Calculated properties

Compound, Space group, System, Functional, Result, experimental value
AlInSc2N4, "P2/m, #10", -, PBE, lattice parameter a 5.401 Å; cell length b 3.186 Å; unit-cell parameter c 5.516 Å, -
Sn3C2Ge, "P6_3mc, #186", "Ga replacing Sn (next to 4 C), Ga doping level: 5.56%", r²SCAN, lattice parameter a 3.754 Å; unit-cell parameter c 19.16 Å; mean dopant–neighbour distance over the 4 closest atoms 2.154 Å; volume change per atom -1.777 %, -
GaSc6Te2, "P-62m, #189", -, r²SCAN, lattice parameter a 7.681 Å; unit-cell parameter c 3.970 Å; mass per unit volume 4.868 g/cm^3; avg. NN distance r_NN 2.880 Å; mean nearest-neighbour (NN) distance of scandium for a coordination number of 11 3.179 Å, -
HfTeSe, "P3m1, #156", "S replacing Se, 1 of 9 replaced", PBE+D3(BJ), lattice parameter a 3.785 Å; unit-cell parameter c 6.371 Å; mean dopant–neighbour distance over the 3 closest atoms 2.529 Å; volume change per atom -0.459 %, -
PdCo, "R-3m, #166", -, PBEsol, lattice parameter a 2.637 Å; unit-cell parameter c 12.68 Å; mass per unit volume 10.78 g/cm^3; avg. NN distance r_NN 2.605 Å; minimum interatomic distance 2.605 Å, -
GaAl3As4, Amm2, -, r²SCAN, lattice parameter a 4.014 Å; cell length b 8.028 Å; unit-cell parameter c 11.35 Å, -
CoAl, "P-6m2, #187", "Ru replacing Co, 1 of 18 replaced", PBEsol, lattice parameter a 2.715 Å; unit-cell parameter c 3.757 Å; mean dopant–neighbour distance over the 12 closest atoms 2.607 Å; volume change per atom 0.895 %, -
TaTiSi4, "C2, #5", "Zr replacing Ti, 1 of 5 replaced", r²SCAN, lattice parameter a 3.551 Å; cell length b 13.90 Å; unit-cell parameter c 3.584 Å; mean dopant–neighbour distance over the 10 closest atoms 2.724 Å; volume change per atom 1.929 %, -
Ti3Cu2TeP6O24, "R3, #146", -, r²SCAN, lattice parameter a 8.662 Å; unit-cell parameter c 21.14 Å; mass per unit volume 3.510 g/cm^3; avg. NN distance r_NN 1.620 Å; mean nearest-neighbour (NN) distance of copper for a coordination number of 6 2.305 Å, -
Ag3Ca3P2As, "P3, #143", -, PBEsol, lattice parameter a 6.989 Å; unit-cell parameter c 4.178 Å, -
ruthenium oxide, "P4_2/mnm, #136", "Sb replacing Ru, 1 of 8 replaced", PBEsol, lattice parameter a 4.497 Å; unit-cell parameter c 3.119 Å; mean dopant–neighbour distance over the 6 closest atoms 2.018 Å; volume change per atom 2.213 %, -
Ga6As5Sb, "R3, #146", "Al replacing Ga (site 3 of 4), 1 of 12 replaced", PBEsol, lattice parameter a 7.006 Å; unit-cell parameter c 20.01 Å; mean dopant–neighbour distance over the 4 closest atoms 2.490 Å; volume change per atom 0.109 %, -
cubic Laves phase Cr2Nb, -, "Ti replacing Cr, 1 of 16 replaced", PBE, lattice parameter a 6.978 Å; mean dopant–neighbour distance over the 6 closest atoms 2.530 Å; volume change per atom 1.368 %, -
Sr2ScTaO6, P4/mmm, -, PBEsol, lattice parameter a 4.027 Å; unit-cell parameter c 8.135 Å; mass per unit volume 6.256 g/cm^3; avg. NN distance r_NN 2.128 Å; mean nearest-neighbour (NN) distance of tantalum for a coordination number of 6 1.991 Å, -
Mo2SSe2Te, "P3m1, #156", "ε_biaxial = +1.6%, strain plane (0001)", PBE+D3(BJ), lattice parameter a 3.349 Å; unit-cell parameter c 12.74 Å, -
Ag2Se, P212121, -, r²SCAN, lattice parameter a 4.443 Å; cell length b 7.072 Å; unit-cell parameter c 7.679 Å, "a = 4.336, b = 7.072, c = 7.779 Å (powder, 300 K, synchrotron XRD, on the paper's own axes)"